Computed values

Na4H2O2BrCl in Pm, no. 6, uniaxial [010] strain of -1% by hybrid DFT (HSE06) -> volume 16 Å³/atom
2H-indium arsenide by PET-MAD-S 1.6+D3(BJ) (machine-learned potential) -> volume 28 Å³/atom; vs lab value: InAs (F-43m): volume = 27.79 Å³/atom (diffraction)
ordered Mg0.25Zn0.75Te in Pm, no. 6 by DFT-PBEsol -> volume 29 Å³/atom
Li2Ga intermetallic in Cmcm, no. 63, uniaxial [010] strain of +2% by DFT (LDA) -> volume 14 Å³/atom; vs lab value: unstrained Li2Ga (Cmcm): volume = 15.83 Å³/atom (diffraction)
calcium hexafluorozirconate in R-3, no. 148 by DFT-PBEsol -> volume 19 Å³/atom
Pb2Zn2SSe3 in Pm by DFT (LDA) (remark: doubtful: it relaxed to a cell whose proportions differ from the given one's by over 8%) -> volume 22 Å³/atom
MgTaCo2 in P4/mmm, +1.6% biaxial strain in the (001) plane by PET-OMat-S (machine-learned potential) -> volume 14 Å³/atom
Y4Cu3AgSn2 intermetallic in Cm, no. 8 by DFT (r2SCAN) -> volume 22 Å³/atom
10H-silicon carbide in P3m1, no. 156, at p = 12 GPa by Tersoff (force field) -> volume 10 Å³/atom; vs lab value: SiC (P3m1) at ambient pressure: volume = 10.34 Å³/atom (diffraction)
Ti3STe5 in P3m1 by rVV10 -> volume 27 Å³/atom
AgHg2InSe4 (silver mercury indium selenide) in I-42m, no. 121, (001) biaxial strain, ε = -1% by hybrid DFT (HSE06) -> volume 29 Å³/atom
Nb3RuMo4 intermetallic in P4/mmm, no. 123 by MACE-MPA-0 (machine-learned potential) -> volume 16 Å³/atom
WMo2Pt in P4/mmm by rev-vdW-DF2 -> volume 16 Å³/atom
V4Rh4Zn3In intermetallic in I4mm, no. 107 by DFT (r2SCAN) -> volume 14 Å³/atom
PtPbBiO6 (platinum lead bismuth oxide) in P312, no. 149 by DFT-PBEsol -> volume 14 Å³/atom
PbTa2O6 in P4/mmm, +2.25% uniaxial strain along [001] by SevenNet-l3i5+D3(BJ) (machine-learned potential) -> volume 14 Å³/atom
MnZnSi (manganese zinc silicide) in P4/nmm, no. 129 by HISS (remark: not the ground state; doubtful) -> volume 16 Å³/atom
PtTeClF in P-1 by rev-vdW-DF2 -> volume 21 Å³/atom
boron trichloride in P6_3/m, no. 176, at p = 4 GPa by rVV10 -> volume 20 Å³/atom; vs lab value: BCl3 (P63/m) at ambient pressure: volume = 26.21 Å³/atom (diffraction)
Ag10InSn intermetallic in C2/m, no. 12, (001) biaxial strain, ε = -3% by PET-OMat-S (machine-learned potential) -> volume 19 Å³/atom
CsTlSnCl5Br in Imm2 by DFT-PBEsol -> volume 30 Å³/atom
Be4Se3O in P-43m, no. 215 by PET-OMat-S (machine-learned potential) -> volume 14 Å³/atom
CsMg4Bi3 intermetallic in P4/mmm, no. 123 by DFT (LDA) -> volume 32 Å³/atom
Sc6RuP2 in P-62m by DFT (LDA) -> volume 18 Å³/atom
Mg2CdO3 in Immm by optB88-vdW -> volume 11 Å³/atom
calcium zirconate in R-3c, no. 167 by TM -> volume 13 Å³/atom; vs lab value: CaZrO3 (Pm-3m): volume = 12.99 Å³/atom (diffraction)
HfWCu intermetallic in P4/nmm, no. 129 by hybrid DFT (HSE06) -> volume 16 Å³/atom
ordered Ga0.75Al0.25P0.25As0.75 in R3m, no. 160 by MACE-MPA-0 (machine-learned potential) -> volume 23 Å³/atom
Ti2Rh4Ni2B (titanium rhodium nickel boride) in I4/mmm, no. 139 by HISS -> volume 12 Å³/atom
CsZnAlF6 (cesium zinc aluminum fluoride) in P312, no. 149 by DFT (r2SCAN) -> volume 17 Å³/atom
NbPt2 intermetallic in Immm, no. 71 by hybrid DFT (HSE06) -> volume 16 Å³/atom; vs lab value: volume = 15.60 Å³/atom (diffraction)
Ta2IrCo5 in Amm2 by HISS -> volume 12 Å³/atom